Task: estimate the BLYP result for Ni<sub>2</sub>Ge (dinickel germanide) (P6<sub>3</sub>/mmc) ((0001) plane strained biaxially by -2%).
Answer: density of states within about 0.2 eV of the Fermi energy 0.656 states/eV per atom, strain-induced change in total energy 9.498 meV per atom and average in-plane stress (tensile positive) -5.890 GPa

As measured, unstrained TiO2 (anatase, I41/amd) has a hole mass of 0.8 m_e.
Task: estimate the GFN1-xTB (tight binding) result for columbite titanium dioxide ((100) plane strained biaxially by +1.5%).
Answer: reciprocal of the direction-averaged inverse hole effective mass 1.287 mₑ, strain-induced change in total energy 3.942 meV per atom and average in-plane stress (tensile positive) 4.477 GPa

As measured, Al2Cu (I4/mcm) has a bulk modulus of 117 GPa (powder, equation of state fit).
Task: estimate the PBE result for fluorite-type Al<sub>2</sub>Cu.
Answer: bulk modulus 95 GPa

Task: estimate the PET-OMat-S (machine-learned potential) result for AgPb<sub>3</sub> (I4/mmm) ((100) plane strained biaxially by +0.75%).
Answer: mean atomic volume 28.4 Å3/atom

Q: What does PET-OMat-S (machine-learned potential) give for Ni<sub>2</sub>AuIn<sub>2</sub> (P3m1)?
A: The E<sub>f</sub> is -0.15 eV atom⁻¹.

Experimentally, MnZn3 (Pm-3m) has a volume of 14.38 Å³/atom (diffraction).
Task: estimate the PBE result for MnZn<sub>3</sub> (P6<sub>3</sub>/mmc).
Answer: mean atomic volume 14.0 Å3/atom

Task: estimate the PBEsol result for BaZrPCl (R3m).
Answer: density ρ 5.016 g/cc, mean NN distance 2.751 angstrom, lattice constant a 3.951 angstrom, lattice parameter c 21.67 angstrom and mean bond length between the Zr site and its 6 nearest neighbours 2.712 angstrom

Q: What does MACE-MPA-0 (machine-learned potential) give for Cu<sub>2</sub>Ag<sub>5</sub>In<sub>3</sub> (Pm) ((001) plane strained biaxially by -1.5%)?
A: The strain-induced change in total energy is 1.824 meV per atom and the average in-plane stress (tensile positive) is -0.997 GPa.

Q: What does WC give for Pt3PdSi2 (Amm2)?
A: The density of states within about 0.4 eV of the Fermi energy is 0.183 states/eV per atom.

Task: estimate the r2SCAN+rVV10 result for InGaSe2 (P3m1) (-1.5% uniaxial strain along [11-20]).
Answer: reciprocal of the direction-averaged inverse hole effective mass 0.252 mₑ

In experiments on MgF2 (P42/mnm) at ambient pressure, the optical gap is 11.8 eV (single crystal, approximate one-photon absorption edge).
Task: estimate the PBEsol result for pyrite-type magnesium fluoride (at 10 GPa).
Answer: calculated lowest direct bandgap 7.431 eV

Measurements on AlAs (F-43m) find a shear modulus of 44 GPa and a Young's modulus of 116 GPa.
Q: What does PET-OMAD-S (machine-learned potential) give for wurtzite aluminum arsenide (P6<sub>3</sub>mc)?
A: The isotropic shear modulus μ (Hill approximation) is 35.31 GPa, the Young's modulus E in the Hill approximation is 90.73 GPa, the elastic constant C<sub>11</sub> is 121.8 GPa, the elastic constant C<sub>12</sub> is 52.90 GPa, the elastic constant C<sub>13</sub> is 35.53 GPa and the elastic constant C<sub>33</sub> is 141.2 GPa.